DFT results

[PBEsol] NbVMo₂ [#123]: Debye temperature from elastic constants = 403.1 K
[r2SCAN] SrSi₂ [#164]: Debye temperature from elastic constants = 391.1 K [experiment: SrSi2 (P4332): Debye temperature 380 K (polycrystal, from elastic constants, quoted from Hashimoto et al.)]
[HSE12s] Ba₃In₂O₅Se [#123]: Debye temperature from elastic constants = 307.2 K
[PBEsol] CsMg₄P₃ [#123]: Debye temperature from elastic constants = 317.1 K
[GFN1-xTB (tight binding)] ordered Ga₀.₂Al₀.₈P₀.₄As₀.₆ [#44]: Debye temperature from elastic constants = 359.6 K
[HSE06] BiSO₃F [#11]: Debye temperature from elastic constants = 195.0 K
[PBEsol] Ba4SbP [Cmcm]: Debye temperature from elastic constants = 160.5 K
[HSE06] SrAgZnGa [#160]: Debye temperature from elastic constants = 217.9 K